| crystal | symmetry | case | method | remark | result | experiment |
|---|---|---|---|---|---|---|
| rhombohedral SnPbTe2 | R3m | under uniaxial strain of -2.4% in the [1-100] direction | HSE | without LO-TO splitting | top zone-centre optical mode 142 1/cm | unstrained Pb0.5Sn0.5Te (alloy, cubic rocksalt, Fm-3m): highest zone-centre phonon = 41.13 cm⁻¹ (300 K, inelastic neutron scattering) |
| cubic VCsN2 | Fd-3m | - | rev-vdW-DF2 | - | E_form -0.92 eV per atom | - |
| orthorhombic Zn6Au2AgHf3 | Immm | - | WC | doubtful: it includes the strain energy of another functional's geometry | E_form -0.18 eV per atom | - |
| cubic NiSc | Pm-3m | - | GGA-PBEsol | - | density of electronic states g(E) within roughly 0.2 eV on either side of the Fermi level 0.667 states/eV per atom; mean Fermi velocity ⟨v_F⟩ 5.863 10⁵ m/s | - |
| Ga2AlInAs3Sb | Cm | -1% biaxial strain in the (100) plane | vdW-DF2 | - | E_strain 1.932 meV per atom; mean in-plane normal stress in the tension-positive convention -1.036 GPa | - |
| tetragonal CuZnPtHf | I-4m2 | - | DFT-LDA | doubtful: it includes the strain energy of another functional's geometry | E_form -0.51 eV per atom | - |
| orthorhombic GeSi3C3Sn | Amm2 | - | r²SCAN | without LO-TO splitting | top zone-centre optical mode 761 1/cm | - |
| wurtzite ZnSe | P63mc | at 1 GPa | PET-OMAD-S (machine-learned potential) | - | average volume per atom 22.0 Å^3/atom | ZnSe (P63mc) at ambient pressure: volume = 22.39 Å³/atom (diffraction) |